DFT-PBE run on B1 CrN (remark: not the ground state) finished: total magnetic moment per atom = 1.23 μB per atom
DFT-PBEsol run on Na6S5O [P3], +1% uniaxial strain along [1-100] finished: average lateral strain = -0.276 %
PET-MAD-S 1.6 (machine-learned potential) run on tetragonal W3MoO12 [I4mm, #107] finished: cell volume per atom = 14.0 Å³/atom
PBE+D3(BJ) run on PtS2 [P-3m1] finished: cell volume per atom = 17.3 Å³/atom; vs lab value: volume = 18.26 Å³/atom (diffraction)
DFT-PBEsol run on Hf2ZrSnSe8, sheet, +0.5% biaxial strain in its plane finished: strain energy Es = 0.445 meV per atom, avg. in-plane σ2D (tension > 0) = 0.386 N/m
PET-OMat-S (machine-learned potential) run on orthorhombic Al7N2P3As2 [Imm2, #44] finished: Debye temperature from elastic wave velocities = 521.3 K
PET-MAD-S 1.6 (machine-learned potential) run on orthorhombic Pb2SnS2Se [Imm2, #44], -1% axial strain in the [100] direction finished: cell volume per atom = 26.9 Å³/atom
DFT-PBE run on trigonal PtPbCSn [P3m1, #156] finished: formation energy per atom = 0.58 eV/atom
DFT-PBEsol run on hexagonal NbSiC2 [P6_3mc, #186] (remark: without LO-TO splitting) finished: ω_max(Γ) = 706 cm^-1
PBEsol+D3 run on Ga3AlO6 [Cm], +0.8% uniaxial strain along [010] finished: me* = 0.25 mₑ
MACE-MPA-0 (machine-learned potential) run on trigonal AuInS2 [P3m1, #156] finished: cell volume per atom = 25.7 Å³/atom
PBE+D3(BJ) run on beta-BiI, +1.5% equibiaxial strain in (001) finished: cell volume per atom = 40.2 Å³/atom; vs lab value: unstrained BiI (C2/m): volume = 39.78 Å³/atom (diffraction)
DFT-PBE run on monoclinic ZrTiGe4O12 [C2, #5] finished: formation energy per atom = -2.11 eV/atom
GLLB-SC run on tetragonal GeO2 finished: calculated energy gap = 3.44 eV; vs lab value: band gap = 4.68 eV (rutile, 10 K, optical absorption)
DFT-PBE run on MgCd3Zn2S6 [P3m1], +2% biaxial strain in the (0001) plane finished: directionally averaged hole effective mass (harmonic mean) = 0.416 mₑ, strain energy Es = 5.405 meV per atom, average in-plane stress (tensile positive) = 1.956 GPa
HSE06@PBE run on trigonal Zn2SSe [P3m1, #156], +2.25% equibiaxial strain in (0001) finished: calculated minimum vertical band gap = 2.504 eV
DFT-PBE run on cubic LuTl3 [Pm-3m, #221] (remark: doubtful) finished: density of states N(E) averaged over approximately EF ± 0.2 eV = 0.503 states/eV per atom
DFT-r2SCAN run on trigonal TiSiO4 [P-3m1, #164], at p = 6 GPa finished: directionally averaged hole effective mass (harmonic mean) = 1.125 mₑ
DFT-PBE run on dwornikite (H2NiSO5) finished: lattice parameter a = 6.760 angstrom, lattice constant b = 7.814 angstrom, unit-cell edge length c = 7.492 angstrom, crystal density = 3.236 g/cm^3, mean NN distance = 1.391 angstrom, β angle of the conventional unit cell = 116.4 °; vs lab value: a = 6.829, b = 7.605, c = 7.463 Å (monoclinic kieserite type (alpha), single crystal, 293 K, C2/c setting, single-crystal XRD, on the paper's own axes), density = 3.357 g/cm³ (monoclinic, 293 K, X-ray density, powder X-ray diffraction)
DFT-PBE run on monoclinic AuB3P3 [Pm, #6] finished: formation energy per atom = 0.15 eV/atom
DFT (LDA) run on hexagonal Pd6Ge2Si [P-6, #174] (remark: doubtful: it includes the strain energy of another functional's geometry) finished: energy relative to the P-62m ordering with 50% unlike pairs = 25.62 meV per atom
PET-OMat-S (machine-learned potential) run on L10 FeNi finished: cell volume per atom = 11.2 Å³/atom; vs lab value: volume = 11.49 Å³/atom (diffraction)
GW (G0W0@PBE) run on trigonal CdMg3S3Te [P3m1, #156] finished: calculated minimum vertical band gap = 2.216 eV
DFT-PBEsol run on cubic Sc3AlN4 [Pm-3m, #221] finished: calculated minimum vertical band gap = 0.346 eV
LAK run on MnP-type NiSi [Pnma, #62] finished: density of states N(E) averaged over approximately EF ± 0.2 eV = 0.273 states/eV per atom
DFT-PBEsol run on orthorhombic RuCoIrTiSi8 [Pmm2, #25], in the RuCoIrNiSi8 lattice finished: mean NN distance = 2.307 angstrom, mean Ti-site bond distance (CN = 8) = 2.483 angstrom
DFT-r2SCAN run on K2In3Ga3 [R3m] (remark: doubtful) finished: density of states N(E) averaged over approximately EF ± 0.2 eV = 0.230 states/eV per atom
DFT-PBE run on LiInCl4, two-dimensional (2D) nanosheet finished: electron affinity χ = 4.57 eV
RPBE run on HfSeTe, two-dimensional (2D) nanosheet, strained +4.8% along both in-plane axes (remark: doubtful) finished: electron affinity χ = 4.44 eV
DFT-PBE run on trigonal HgHfNSb [P3m1, #156], in the HgTiNSb lattice (remark: doubtful) finished: density of states N(E) averaged over approximately EF ± 0.2 eV = 0.158 states/eV per atom
PET-OMat-S (machine-learned potential) run on cubic TiGe [F-43m, #216], in the SnGe lattice finished: speed of sound (longitudinal, polycrystalline) = 2.761 km s⁻¹, polycrystalline transverse sound velocity = 0.307 km s⁻¹, Debye temperature from elastic wave velocities = 33.68 K
DFT-PBEsol run on ZrSn3Se8 [R-3m] finished: formation energy per atom = -0.54 eV/atom